According to r2SCAN meta-GGA, HfMn<sub>3</sub> [I4mm] has a density of 8.87 g cm⁻³, an energy relative to competing phases of 211 meV atom⁻¹, a cohesive energy per atom of 3.95 eV/atom and a D(E<sub>F</sub>) of 0.50 per eV per atom.

According to r2SCAN meta-GGA, Ba<sub>4</sub>Ag<sub>3</sub>Mn<sub>2</sub>O<sub>4</sub>Se<sub>4</sub> [Ibam] has a G-modulus of 37 GPa and a Young's modulus E of 94 GPa.

According to Boltzmann equation in the hybrid HSE06, with In's mass set to 69.7, InAlAs<sub>2</sub> [R3m] (temperature: 300, grain: 20, mass of: In, mass: 69.7) has a direction-averaged κ<sub>L</sub> (20 nm grains, 300 K, HSE06 phonon BTE, one element's mass modified) of 5.22 W/m-K.

According to r2SCAN+rVV10, orthorhombic GeTe has a BTE-calculated LTC along the a axis at 300 K using r2SCAN of 0.92 W/m-K, a κ<sub>L</sub> along b at 300 K (r2SCAN, phonon BTE) of 6.18 W/m-K, a κ<sub>ph</sub> ∥ c (300 K, BTE, r2SCAN) of 2.48 W/m-K, a κ-weighted median phonon MFP (r2SCAN, BTE, 300 K) of 22.0 nm, an average lattice thermal conductivity κ<sub>L</sub> at 300 K without isotope scattering (Boltzmann transport equation, r2SCAN) of 3.34 W/m-K and a proportion of heat-carrying phonon scattering due to four-phonon interactions in an r2SCAN BTE calculation at 300 K of 19.0 %. Experimentally, GeTe (R3m) has a thermal conductivity of 3 W/(m K) (1e+21 carriers per cm³, 300 K, lattice part, pristine, p-type) and a thermal conductivity of 1.75 W/(m K) (polycrystal, 295 K, less the electrons' part, laser flash).

According to r2SCAN meta-GGA, Ag<sub>6</sub>Zn<sub>7</sub> [I4/mmm] has a density of 9.18 g cm⁻³, an energy relative to competing phases of 23 meV atom⁻¹, a cohesive energy per atom of 2.14 eV/atom and a D(E<sub>F</sub>) of 0.24 per eV per atom.

At the Boltzmann equation in r2SCAN level, MgTe<sub>2</sub>O<sub>5</sub> [Pbcn] shows a r2SCAN BTE coherent share of κ<sub>lat</sub> at 300 K of 16.28 %, a κ<sub>L</sub>,max/κ<sub>L</sub>,min at 300 K (r2SCAN, BTE) of 1.24, a lowest directional κ<sub>L</sub> at 300 K (r2SCAN, phonon BTE) of 2.38 W/m-K, an average phonon linewidth-to-frequency ratio at 300 K from the Boltzmann transport equation with r2SCAN of 2.75 % and a directionally averaged lattice contribution to the thermal conductivity at 300 K (DFT, r2SCAN) of 2.62 W/m-K.

According to r2SCAN+U, LiNbO3-type ZnTiO<sub>3</sub> has an E<sub>form</sub> of -2.64 eV/atom. Measurements on ZnTiO3 (R-3) find a formation enthalpy of -309.1 kcal/mol (298 K).

According to a calculation of effective masses (r2SCAN on HSE06's structure, without spin-orbit coupling), wurtzite MgTe [P6<sub>3</sub>mc] has an electron density-of-states effective mass of 0.20 mₑ, a valence-band DOS effective mass of 2.05 mₑ, a mean hole effective mass m<sub>h</sub>* of 1.37 mₑ, a minimum interband spacing to the next-higher band over near-edge electron states of 0.33 eV, an electron effective mass in the lightest direction of 0.19 mₑ and an effective electron mass m<sub>n</sub>* in the direction of largest mass of 0.21 mₑ.

At the r2SCAN+rVV10 level, CuAl<sub>2</sub>Se<sub>4</sub> [I-42m] shows a G-modulus of 21 GPa and a Young's modulus E of 54 GPa.

At the HSE06 hybrid DFT level, Ca<sub>5</sub>Al<sub>2</sub>Sb<sub>6</sub> [Pbam] shows a theoretical minimum direct energy gap of 0.63 eV and a theoretical E<sub>gap</sub> with SO coupling of 0.55 eV. Measurements on Ca5Al2Sb6 (Pbam) find a band gap of 0.5 eV.

According to isotropic Eliashberg theory in r2SCAN, Nb<sub>3</sub>GaC [Cmcm] has an isotropic Eliashberg T<sub>c</sub> (r2SCAN) of 1.7 K.

At the HSE06 hybrid DFT level, ordered inverse spinel Zn<sub>2</sub>SnO<sub>4</sub> [P4<sub>1</sub>22] shows a V/N of 11.6 Å³ per atom.

At the Boltzmann equation in r2SCAN level, Na<sub>6</sub>TeO<sub>6</sub> [R-3] shows a r2SCAN BTE coherent share of κ<sub>lat</sub> at 300 K of 9.47 %, a κ<sub>L</sub>,max/κ<sub>L</sub>,min at 300 K (r2SCAN, BTE) of 1.63, a lowest directional κ<sub>L</sub> at 300 K (r2SCAN, phonon BTE) of 2.80 W/m-K, an average phonon linewidth-to-frequency ratio at 300 K from the Boltzmann transport equation with r2SCAN of 2.62 %, an orientation-averaged phonon thermal conductivity at 300 K from r²SCAN Boltzmann transport calculations of 3.98 W/m-K and an isotropically averaged lattice contribution to the thermal conductivity for a crystallite size of 20 nm at 300 K (DFT, r2SCAN) of 2.3 W/m-K.

According to r2SCAN meta-GGA, Zr3TiN4 [R-3m] has a density of 6.86 g cm⁻³, an energy relative to competing phases of 48 meV atom⁻¹, a cohesive energy per atom of 7.02 eV/atom and a D(E<sub>F</sub>) of 0.34 per eV per atom.

At the r2SCAN meta-GGA level, Cs<sub>4</sub>BaI<sub>5</sub> [I4/m] shows a K<sub>0</sub> of 10 GPa.

According to r2SCAN+rVV10, ZrSnO<sub>4</sub> [P2/c] has a K<sub>0</sub> of 179 GPa.

At the r2SCAN+rVV10 level, Sn<sub>3</sub>WO<sub>6</sub> [P6<sub>3</sub>] shows an E<sub>form</sub> of -1.74 eV/atom.

At the r2SCAN+rVV10 level, CdIn<sub>2</sub>GeAs<sub>4</sub> [I-42m] shows a density of 5.59 g cm⁻³, an energy relative to competing phases of 6 meV atom⁻¹ and a cohesive energy per atom of 3.11 eV/atom.

According to r2SCAN meta-GGA, Sc2Nb [C2/m] has an E<sub>form</sub> of 0.08 eV/atom.

According to r2SCAN+rVV10, the (114) surface plane of Be<sub>4</sub>Te<sub>3</sub>Se [P-4m2] has a surface energy of 0.57 J m⁻².

According to HSE06 hybrid DFT, TlBr2 [Pnna] has a theoretical minimum direct energy gap of 3.04 eV, a density of 5.09 g cm⁻³ and an energy relative to competing phases of -27 meV atom⁻¹.

According to r2SCAN meta-GGA, Pd<sub>3</sub>As [I-4] has an E<sub>form</sub> of -0.37 eV/atom.

According to Boltzmann equation in r2SCAN, NiAs-type BaO has a r2SCAN BTE coherent share of κ<sub>lat</sub> at 300 K of 4.22 %, a κ<sub>L</sub>,max/κ<sub>L</sub>,min at 300 K (r2SCAN, BTE) of 1.18, a lowest directional κ<sub>L</sub> at 300 K (r2SCAN, phonon BTE) of 4.23 W/m-K, an average phonon linewidth-to-frequency ratio at 300 K from the Boltzmann transport equation with r2SCAN of 4.20 % and a directionally averaged lattice contribution to the thermal conductivity at 300 K (DFT, r2SCAN) of 4.48 W/m-K. As measured, BaO (Fm-3m) has a thermal conductivity of 3 W/(m K) (ceramic, 298 K).

At the r2SCAN+U level, RaCuZnF<sub>7</sub> [P2<sub>1</sub>/c] shows a V/N of 13.3 Å³ per atom.